Calculated properties

Calculations on orthorhombic Al2 Hf1 O5 (#63) with r²SCAN yield a formation energy from the elements of -3.40 eV/atom. With GGA-PBEsol, we obtain for an orthorhombic V1 W1(021) slab (#65) a workfunction of 3.85 eV. With r²SCAN+rVV10, we obtain for rhombohedral As1 B6 (#166) a volume per atom of 9.2 Å3/atom. Calculations on hexagonal Mo1 S2 Tl1 (#194) with rev-vdW-DF2 yield a calculated density of 7.40 g/cm³, an E_hull (compound itself excluded from the hull) of 63 meV per atom and an electronic DOS g(E_F) of 0.50 per eV per atom. With r²SCAN+U, we obtain for monoclinic Ho1 Mo1 O6 Sr2 (#14) (remark: 4f moments left out) a largest atomic magnetic moment of 0.54 μB, a magnetization of 0.08 T and an energy by which FM order is favored over the best competing order of 1 meV per magnetic atom. With G₀W₀@r²SCAN, we obtain for tetragonal Ac1 B4 (#127) (start: r²SCAN) a hot-electron lifetime at 2 eV (G0W0) of 8.7 fs, a single-shot GW inelastic MFP of excited electrons at 2 eV of 6.1 nm, a τ_h at 2 eV (G₀W₀) of 8.9 fs, a hole IMFP at 2 eV (G0W0) of 3.1 nm and a single-shot GW inelastic MFP of excited electrons at 5 eV of 1.3 nm. With r²SCAN, we obtain for orthorhombic Ir1 Rh1 Sb2 Ta1 Y1 (#24) a total magnetic moment per atom of 0.00 μB per atom. With r²SCAN, we obtain for Li3MgB6C6 (P-31m) a formation energy from the elements of -0.27 eV/atom. With r²SCAN, we obtain for trigonal Cu3 K1 S2 (#164) a r2SCAN electronic dielectric constant of 5.61. With r²SCANh, we obtain for trigonal Cs2 Ga4 Hf4 Lu4 O21 (#143) an ion-clamped dielectric constant of 3.15, a lowest zone-centre optical mode frequency of 10 cm^-1 and a frequency of the highest optical mode at the Γ point (LO–TO splitting included) of 718 cm^-1. Calculations on tetragonal Al2 Mg1 S4 (#82) with r²SCAN, at 300 K with vibrations yield a phonon-corrected volume V at 300 K from the r2SCAN meta-GGA of 22.34 Å3/atom. Experiment gives Al2 Mg1 S4 (Pnma) a volume of 19.10 Å³/atom (diffraction). Calculations on monoclinic O6 Pb1 Rb2 Tl2 (#12) with a model fitted to full electron-phonon transport (PBEsol, on bands fitted to HSE06's) yield a maximum n-type power factor (direction-averaged, from a model fitted to full matrix elements) of 2.6 μW/(cm K²).